Pt₅Ru(103) surface (space group P4/mmm) by r2SCAN → work function φ 5.57 eV
Sb8Se9S3 (space group P-1), (01-1) surface by r2SCAN+rVV10 → surface formation energy 0.27 J/m^2
Sr4Sb2Se (space group Cc) by r2SCAN+rVV10 → mean atomic volume 33.5 Å3/atom
O₂Si (space group P4̄) by PBEsol → largest transverse piezoelectric stress coefficient e31,f of a film clamped in plane 0.03 C m⁻², maximum energy harvesting figure of merit e31,f²/ε 0.0 GPa
Li3(O2)F (space group R-3c) by rev-vdW-DF2 → ΔEf -2.02 eV per atom
AsP₂Ru₃Ti₃(101̄1) surface (space group P6̄2m) by r2SCAN+rVV10 → work function φ 3.99 eV
Ga₁₆Ni₇Sc₆ (space group Fm3̄m) by r2SCAN, from the Fermi surface → mean intraband plasma frequency 2.36 eV
Sr2La3Nb3O14 (space group C2) by r2SCAN → mean atomic volume 14.6 Å3/atom
grossite (Al₄CaO₇) by r2SCAN → bulk modulus B0 123 GPa [experimental value: bulk modulus 123 GPa (single crystal, high-pressure synchrotron single-crystal X-ray diffraction)]
CaB2C4 (space group Ama2) by r2SCAN → ΔEf -0.32 eV per atom
CRu₂Tc₂ (space group P6₃/mmc) by r2SCAN → ΔEf -0.02 eV per atom
ReB2-type MnB2 (space group P63/mmc) by revTPSS → mean atomic volume 7.5 Å3/atom [experimental value: MnB2 (P6/mmm): volume 7.93 Å³/atom (diffraction)]